DFT results

When Ca2Sb (space group I4/mmm) is calculated with PBEsol (remark: without LO-TO splitting), the maximum zone-center phonon frequency (no LO-TO splitting) is 224 1/cm.

We ran PET-OMAD-S (machine-learned potential) on CaF2-type nickel disilicide (6 GPa) (remark: without LO-TO splitting) and found that its maximum zone-center phonon frequency (no LO-TO splitting) is 341 1/cm.

We ran PBEsol on O3-NaScO2 (space group R-3m) (remark: without LO-TO splitting) and found that its maximum zone-center phonon frequency (no LO-TO splitting) is 528 1/cm.

We ran PBE on NaCl-type lithium bromide (remark: without LO-TO splitting) and found that its maximum zone-center phonon frequency (no LO-TO splitting) is 142 1/cm. Experimentally, LiBr (Fm-3m) has a highest zone-centre phonon of 171 cm⁻¹ (film, 295 K, far-infrared transmission minimum).

When rock-salt CdTe (space group Fm-3m) is calculated with PBEsol (remark: without LO-TO splitting), the maximum zone-center phonon frequency (no LO-TO splitting) is 85 1/cm. Experiment gives CdTe (F-43m) a highest zone-centre phonon of 141 cm⁻¹ (Raman scattering).

We ran LDA on beryllium telluride (space group F-43m) (4 GPa) (remark: without LO-TO splitting) and found that its maximum zone-center phonon frequency (no LO-TO splitting) is 525 1/cm. Experiment gives BeTe (F-43m) a highest zone-centre phonon of 461 cm⁻¹ (film, Raman scattering).

We ran PET-OMAD-S (machine-learned potential) on AlB2-type NbB2 (space group P6/mmm) (at 6 GPa) (remark: without LO-TO splitting) and found that its maximum zone-center phonon frequency (no LO-TO splitting) is 790 1/cm.

We ran r2SCAN on In2Na (space group Fd-3m) (remark: without LO-TO splitting) and found that its maximum zone-center phonon frequency (no LO-TO splitting) is 187 1/cm.

We ran PBEsol on Ga2PN (space group P-4m2) (remark: without LO-TO splitting) and found that its maximum zone-center phonon frequency (no LO-TO splitting) is 493 1/cm.

When wurtzite boron monophosphide (16 GPa) is calculated with PBEsol (remark: without LO-TO splitting), the maximum zone-center phonon frequency (no LO-TO splitting) is 875 1/cm. When BP (zinc blende, F-43m) at ambient pressure is measured, the highest zone-centre phonon is 794 cm⁻¹ (300 K, Raman scattering).

When TiCuAg2 (space group P3m1) is calculated with PET-OMat-S (machine-learned potential) (remark: without LO-TO splitting), the maximum zone-center phonon frequency (no LO-TO splitting) is 236 1/cm.

When LuPd2Sn (space group Fm-3m) is calculated with PET-OMAD-S (machine-learned potential) (remark: without LO-TO splitting), the maximum zone-center phonon frequency (no LO-TO splitting) is 131 1/cm.